Simulation summary

compound, space group, case, theory, remark, result, observed
Y2PdMn3Ga4, P-4m2, -, v2-sregTM, -, mean density of states in a window of roughly ±0.2 eV centred on EF 0.652 states/eV per atom; spin polarization near the Fermi level -8.05 %; largest atomic spin magnetic moment 3.597 μ_B, -
Mn4N, Pm-3m, +1.5% biaxial strain in the (110) plane, HSE06, -, calculated energy gap 0.00 eV, -
Ru2AgCu5, P3m1, -, r2SCAN, "doubtful: the average over energy may be far from the value at the Fermi level itself, and can even change the other way", mean density of states in a window of roughly ±0.2 eV centred on EF 0.747 states/eV per atom, -
MgCdZn4Se6, Cm, -, HSE06, -, average nearest-neighbor distance at the 4-coordinate Se site 2.521 angstrom, -
Sc3YGaN5, Imm2, -, r2SCAN, -, calculated direct band gap 1.252 eV, -
La3Ni2O6, I4/mmm, -, AM05, doubtful: it includes the strain energy of another functional's geometry, formation energy from the elements -2.55 eV atom⁻¹, -
γ-MoC, -, "ε = +2% along [1-100], all other strain components zero", PBEsol, -, mean density of states in a window of roughly ±0.2 eV centred on EF 0.217 states/eV per atom; average vF 5.594 10⁵ m/s; E(ε) − E(0) 8.213 meV/atom; longitudinal stress in uniaxial tension (+) or compression (−) 12.64 GPa, -
BSe, Fmm2, -, HSE06+D3, -, average volume per atom 16.6 Å^3/atom, -
Mo4Au3O12, Im-3, (001)-plane biaxial strain: +1%, PBEsol+DMFT, -, max. long-lived d moment (PM state) 0.167 μ_B; instantaneous d-shell moment (maximum over sites) 1.648 μ_B; effective mass enhancement 1.181, -
H8TiN2F6, P-3m1, external pressure of 1 GPa, vdW-DF2, -, average volume per atom 8.5 Å^3/atom, H8TiN2F6 (P-3m1) at ambient pressure: volume 8.39 Å³/atom (diffraction)
LuZrInAl, P4mm, -, PBEsol, without LO-TO splitting, ω_max(Γ) 286 cm⁻¹, -
Cl, Fmmm, -, LDA, -, calculated energy gap 1.63 eV, -
Mn2FeCoC4, I-4, -1.2% uniaxial deformation along [001], MACE-MPA-0 (machine-learned potential), -, average volume per atom 9.2 Å^3/atom, -
TiCoNiAl, F-43m, -, EAM (force field), -, average volume per atom 13.9 Å^3/atom, -
Rh2CoPb, I4/mmm, sheared by +1.5% between the [001] and [100] axes, PET-OMat-S (machine-learned potential), -, E(ε) − E(0) 0.717 meV/atom; shearing stress 0.969 GPa, -
Ga2Al3NAs4, R3m, -, SevenNet-l3i5 (machine-learned potential), -, average volume per atom 20.8 Å^3/atom, -
IrAgCu2Ga4, P3m1, -, PBEsol, -, average volume per atom 15.1 Å^3/atom, -
Y3BiO6, R-3, -, r2SCAN+rVV10, doubtful, mh* (harmonic average over directions) 2.307 m_e, -
Sc2CoNiO6, P21/c, -, N12, doubtful: it includes the strain energy of another functional's geometry, formation energy from the elements -2.14 eV atom⁻¹, -
Ru7Co, R-3m, -, BEEF-vdW, doubtful, average volume per atom 14.0 Å^3/atom, -
MgZn2InGaO6, Pm, (001)-plane biaxial strain: +0.5%, r2SCAN, -, longest center-to-vertex distance in the In coordination polyhedron 2.246 angstrom; (001) out-of-plane strain -0.424 %, -
LiScBi2O6, R3, -, HSE06, -, calculated energy gap 2.27 eV, -
paramontroseite VO2, Pnma, (010)-plane biaxial strain: -1.6%, PBEsol, -, mean density of states in a window of roughly ±0.4 eV centred on EF 0.515 states/eV per atom; spin polarization near the Fermi level 84.60 %; largest atomic spin magnetic moment 0.765 μ_B; E(ε) − E(0) 2.876 meV/atom; average in-plane stress (tensile positive) -2.792 GPa, -
Mn2C, I4/mcm, -, mTASK, -, mean density of states in a window of roughly ±0.2 eV centred on EF 0.344 states/eV per atom; spin polarization near the Fermi level -32.18 %; largest atomic spin magnetic moment 3.212 μ_B, -
ReFe2Si, Fm-3m, -, PET-OMat-S (machine-learned potential), -, "longitudinal sound velocity vl (polycrystalline) 5.638 km s⁻¹; speed of sound (shear waves, polycrystal) 2.514 km s⁻¹; ΘD (elastic) 368.5 K", -
MgMnPd2, R-3m, -, CHGNet 0.3.0 (machine-learned potential), -, average volume per atom 15.6 Å^3/atom, -
TlGaCl6, C2, -, LDA, -, onset of the high-absorption region (α ≥ 10/μm) 2.888 eV; reflectance (589 nm) 16.15 %; refractive index n (λ = 589 nm) 2.344; optical constant k at λ = 589 nm 0.000; refractive index n (λ = 193 nm) 2.469; optical constant k at λ = 193 nm 0.587, -
Mn2Fe2Ni3, R3m, -, PBEsol, -, total magnetic moment per atom 0.52 μB per atom, -
Sb3Se2S2, C2/m, -, PBEsol, -, mean density of states in a window of roughly ±0.2 eV centred on EF 0.345 states/eV per atom, -
BaScCoO6, P312, at the lattice parameters of BaScIrO6, PBEsol, -, total magnetic moment per atom 0.44 μB per atom, -
LiSmPd2P2, P-3m1, +1.2% uniaxial strain along [1-100], PBEsol, -, mean strain normal to the load axis -0.429 %, -
corundum-type Ti2O3, -, -, PET-OMat-S (machine-learned potential), -, average volume per atom 10.6 Å^3/atom, volume 10.44 Å³/atom (diffraction)